DFT results

When InGa6P3As4 [R3m] (+2% biaxial strain in the (0001) plane) is calculated with r2SCAN meta-GGA, the mean atomic volume is 23.1 Å³ per atom.

When ordered NiBr0.5Cl1.5 [P1] (ordering with P1 symmetry, 36% of pairs unlike) is calculated with r2SCAN+rVV10, the formation energy is -0.70 eV/atom.

We ran PBE0 on CuSiPS [R3m] (on the lattice of CuSiAsS) and found that its computed direct band gap is 2.009 eV and its median energy of optical transitions is 5.957 eV.

When Ag2CdSnSe4 [Aem2] is calculated with DFT-LDA, the computed VBM–CBM gap is 0.00 eV.

We ran r2SCAN meta-GGA on BaTi2AlO6 [Cm] (+2% uniaxial strain along [001]) and found that its largest on-site spin moment is 0.773 Bohr magnetons, its strain energy Es is 4.024 meV/atom and its uniaxial stress (+ tensile, − compressive) is 6.021 GPa.

We ran DD-PBE0 on NaCdF3 [R3c] (+2% uniaxial strain along [11-20]) and found that its computed direct band gap is 8.297 eV and its median energy of optical transitions is 18.03 eV.

In the lab, MnGe (B20, P213) shows a saturation moment per atom of 0.95 μB (in a saturating field, 5 K, approximate; field-induced technical saturation above about 13 T, helimagnet, magnetization curves). When MnGe [P6/mmm] is calculated with GGA-PBEsol, the net magnetization is 0.90 Bohr magnetons per atom.

When Ba3ZrTi2O9 [Amm2] ((001) biaxial strain, ε = -0.5%) is calculated with GW (G₀W₀@r2SCAN), the computed VBM–CBM gap is 3.66 eV.

We ran GGA-PBEsol on Mn3Fe7Co2Pd2 [P4mm] (on the lattice of Mn3Fe7Pt2Pd2) (remark: doubtful: the cells may be in different spin or electronic states, so their differences needn't come from the stated change) and found that its net magnetization is 2.23 Bohr magnetons per atom.

We ran GGA-PBEsol on Rb2PdPtO4 [Amm2] ((100) biaxial strain, ε = +1.2%) and found that its mean atomic volume is 21.8 Å³ per atom.

We ran rVV10 on C14H24Ge2 [C2/m] and found that its mean atomic volume is 9.8 Å³ per atom.

When Sc5Co4Sn [P4/mmm] is calculated with r2SCAN meta-GGA (remark: doubtful: it relaxed to a cell whose proportions differ from the given one's by over 8%), the formation energy is -0.39 eV/atom.

We ran MACE-MPA-0 (machine-learned potential) on Mg2ScBiO6 [R3] and found that its C44 is 73.67 GPa, its isotropic Poisson ratio (VRH) is 0.281, its longitudinal wave speed cL in a polycrystal is 6.590 km/s, its polycrystalline shear wave velocity is 3.639 km/s and its elastic Debye temperature θD is 526.8 K.

When BaVSbO6 [P312] is calculated with GGA-PBEsol, the strong-absorption onset (α = 10 μm⁻¹) is 2.486 eV, the R(589 nm) is 20.64 %, the refractive index at a wavelength of 589 nm is 2.663, the extinction coefficient at 589 nm is 0.070, the refractive index at a wavelength of 193 nm is 1.595 and the extinction coefficient at 193 nm is 1.067.

When Sc2FeAlC [P4/mmm] (at 12 GPa) is calculated with MACE-MPA-0 (machine-learned potential), the mean atomic volume is 13.8 Å³ per atom.

When Ag3P11 [Cm] (+2% biaxial strain in the (100) plane, other dimensions held) is calculated with r2SCAN meta-GGA, the average nearest-neighbor distance is 2.271 Å and the distance from phosphorus to the closest atom in its first coordination shell is 2.189 Å.

Experimentally, unstrained InTe (tetragonal TlSe-type, I4/mcm) has a band gap of 0.4 eV (77 K, scanning tunnelling spectroscopy). We ran HSE06 hybrid DFT on tetragonal InTe [I4/mcm] ((100) biaxial strain, ε = -2.4%) and found that its computed direct band gap is 0.225 eV, its strain energy Es is 6.315 meV/atom and its mean in-plane normal stress in the tension-positive convention is -1.314 GPa.

When Mg3ZnV2O8 [R-3m] is calculated with PBEsol+DMFT, the largest lasting magnetic moment of any d shell in the paramagnetic regime is 0.978 Bohr magnetons and the largest instantaneous d-shell moment m_inst is 1.534 Bohr magnetons.

When RhCuAl2 [P4/mmm] is calculated with BEEF-vdW (remark: without LO-TO splitting), the ω_max(Γ) is 349 cm-1.

We ran GGA-PBEsol on Al2GeSe [I-42d] and found that its formation energy is -0.31 eV/atom.

We ran GGA-PBEsol on Mn2NbTe4 [C2/m] and found that its mean atomic volume is 22.6 Å³ per atom.

We ran PBEsol+DMFT on NiPt [Amm2] (ε = +1% along [001], all other strain components zero) and found that its largest lasting magnetic moment of any d shell in the paramagnetic regime is 0.464 Bohr magnetons, its largest instantaneous d-shell moment m_inst is 1.067 Bohr magnetons and its quasiparticle mass enhancement is 1.816.

When Cd2Pd6B [Fm-3m] is calculated with rVV10, the electronic density of states near the Fermi level (within about 0.2 eV) is 0.316 states/eV per atom.

We ran evGW@r2SCAN on C2H6Zn [P21/c] (at 2 gigapascals) and found that its computed VBM–CBM gap is 7.01 eV.